Calculated properties

Crystal & Symmetry & System & measured & Theory & Remark & Result \\
\hline
Cu$_6$Ni & Fmmm & - & - & DFT-PBEsol & - & electronic density of states near the Fermi level (within about 0.2 eV) 0.428 states/eV per atom \\
Mn$_3$Co & P4/nmm & - & - & PET-OMat-S (machine-learned potential) & - & bulk modulus B$_0$ 127 GPa \\
copper(I) nitride (Cu$_3$N) & Pm$\bar{3}$m & - & a = 3.817 Å (anti-ReO3), density 5.84 g/cm³ (298 K) & hybrid DFT (HSE06) & - & a 3.818 Å; theoretical density 6.105 g/cm^3; average nearest-neighbor distance 1.909 Å \\
Ni$_4$PdCoPt$_2$Si$_4$ & Amm2 & +0.5% biaxial strain in the (001) plane & - & hybrid DFT (HSE06) & - & electronic density of states near the Fermi level (within about 0.4 eV) 0.205 states/eV per atom; ΔE vs. the undeformed cell 0.651 meV per atom; mean in-plane stress (negative in compression) 1.658 GPa \\
C$_2$H$_6$O$_6$ & P2$_1$/c & at 6 GPa & - & DD-RSH-CAM & - & calculated bandgap energy 8.2 eV \\
AlNiMg$_2$ & P6$_3$/mmc & -0.75% uniaxial strain along [1-100] & - & AM05 & - & electronic density of states near the Fermi level (within about 0.2 eV) 0.335 states/eV per atom \\
NiCs$_2$F$_5$ & P4/mmm & - & - & PET-OMat-S (machine-learned potential) & - & polycrystalline shear modulus in the Voigt-Reuss-Hill approximation 13.37 GPa; VRH Young's modulus 33.66 GPa; frequency of the highest optical mode at Γ in the computed cell 546.3 cm⁻¹; ν$_{VRH}$ 0.258; polycrystalline longitudinal elastic wave velocity v$_l$ 3.206 km/s; isotropic aggregate V$_S$ 1.830 km/s \\
bismuth(III) selenide (Bi$_2$Se$_3$) & P$\bar{4}$2$_1$c & - & - & DFT-PBEsol & - & energy at which optical absorption first reaches 10 per micrometre 1.340 eV; spectral reflectance at 589 nm 50.57 %; refractive index at 589 nm 4.287; extinction coefficient k at 589 nm 2.596; refractive index at 193 nm 1.023; extinction coefficient k at 193 nm 1.600 \\
CdSnBr6 & P-3 & - & - & DFT (r2SCAN) & - & m$_e$* 0.79 m₀ \\
stannous oxide (SnO) & Pmn2$_1$ & - & SnO (P4/nmm): formation enthalpy -68.4 kcal/mol (single crystal, 298 K) & RPA@r2SCAN & doubtful: it includes the strain energy of another functional's geometry & ΔH$_f$ -1.3 eV per atom \\
Zn$_5$Hg$_2$S$_5$Se$_2$ & R3m & +1.6% biaxial strain in the (0001) plane & - & DFT (r2SCAN) & - & m$_e$* 0.13 m₀ \\
RuZrTi$_2$N$_4$ & P$\bar{6}$m2 & at 6 GPa & - & r2SCAN+SOC & - & electronic density of states near the Fermi level (within about 0.2 eV) 0.700 states/eV per atom \\
MoIr & Pm-3m & - & - & DFT-PBEsol & - & electronic density of states near the Fermi level (within about 0.2 eV) 1.933 states/eV per atom; ⟨v$_F$⟩ 3.944 10⁵ m/s; total energy with respect to the Pmma structure 686.3 meV per atom \\
C5H4N2O2 & P21/m & at 3 GPa & C5H4N2O2 (P21/m) at ambient pressure: volume 10.17 Å³/atom (293 K, diffraction) & r2SCAN+D3(BJ) & - & volume 8 Å^3/atom \\
WPt7 & I4/mmm & - & - & vdW-DF3-opt1 & - & electronic density of states near the Fermi level (within about 0.2 eV) 1.049 states/eV per atom \\
CdCoFe$_{14}$ & Cmmm & +2.4% biaxial strain in the (001) plane & - & DFT (r2SCAN) & doubtful & ΔE vs. the undeformed cell 12.36 meV per atom \\
HgP$_2$ & R3m & - & - & hybrid DFT (HSE06) & - & calculated minimum direct energy gap 1.065 eV \\
Ba2WCuO6 & I4/mmm & +1% biaxial strain in the (001) plane & - & hybrid DFT (HSE06) & - & magnetization M 0.1 μ_B/atom \\
CoCuV$_6$ & Pm$\bar{3}$ & - & - & SevenNet-l3i5 (machine-learned potential) & - & polycrystalline shear modulus in the Voigt-Reuss-Hill approximation 58.31 GPa; VRH Young's modulus 158.9 GPa; elastic tensor component C$_{11}$ 267.2 GPa; elastic tensor component C$_{12}$ 156.3 GPa; elastic tensor component C$_{44}$ 60.33 GPa; ν$_{VRH}$ 0.363 \\
Bi$_5$Cu$_4$Y$_2$ & I4/mmm & - & - & r2SCAN+rVV10 & - & ΔH$_f$ -0.3 eV per atom \\
VKSe$_2$ & P6$_3$/mmc & - & - & DFT (r2SCAN) & - & elastic Debye temperature θ$_D$ 343.4 K \\
Pb3MoO6 & C2/m & -1% biaxial strain in the (001) plane & - & hybrid DFT (HSE06) & - & energy at which optical absorption first reaches 10 per micrometre 3.112 eV; spectral reflectance at 589 nm 21.21 %; refractive index at 589 nm 2.707; extinction coefficient k at 589 nm 0.002; refractive index at 193 nm 1.963; extinction coefficient k at 193 nm 1.384 \\
WAl$_3$Sc$_3$O$_{12}$ & R3 & - & - & hybrid DFT (HSE06) & - & calculated minimum direct energy gap 5.070 eV \\
KCdFBrCl & Pm & Pm order with 43% unlike pairs & - & LC-ωPBE & - & calculated bandgap energy 9.9 eV \\
FeTa$_2$Si$_2$ & P4/mbm & - & - & DFT-PBEsol & - & polycrystalline shear modulus in the Voigt-Reuss-Hill approximation 128.9 GPa; VRH Young's modulus 325.6 GPa; elastic tensor component C$_{11}$ 374.1 GPa; elastic tensor component C$_{12}$ 177.9 GPa; elastic tensor component C$_{13}$ 149.2 GPa; elastic tensor component C$_{33}$ 362.3 GPa \\
PdAu5 & C2/m & - & - & DFT-PBEsol & - & electronic density of states near the Fermi level (within about 0.2 eV) 0.333 states/eV per atom \\
Cu8GaGe2 & Immm & - & - & PET-OMat-S (machine-learned potential) & - & volume 13 Å^3/atom \\
KLiZnTe2 & I-4m2 & - & - & DFT-PBEsol & - & ΔH$_f$ -0.8 eV per atom \\
IrErSi$_3$ & I4mm & +0.8% uniaxial strain along [001] & - & DFT-PBEsol & - & a 4.123 Å; lattice parameter c 9.875 Å; theoretical density 8.779 g/cm^3; average nearest-neighbor distance 2.473 Å; shortest Ir–neighbor distance in the first coordination shell 2.323 Å; longest Ir–X distance (X = first-shell neighbor) 2.347 Å \\
Al$_3$CoIr$_2$ & P4/mmm & - & - & DFT (r2SCAN) & - & volume 13 Å^3/atom \\
SnTi$_2$MoS$_8$ & P3m1 & - & - & r2SCAN-L & doubtful: it includes the strain energy of another functional's geometry & ΔH$_f$ -1.0 eV per atom \\
CrPt2 & Cmcm & - & - & vdW-DF-cx & doubtful: it includes the strain energy of another functional's geometry & ΔH$_f$ -0.1 eV per atom \\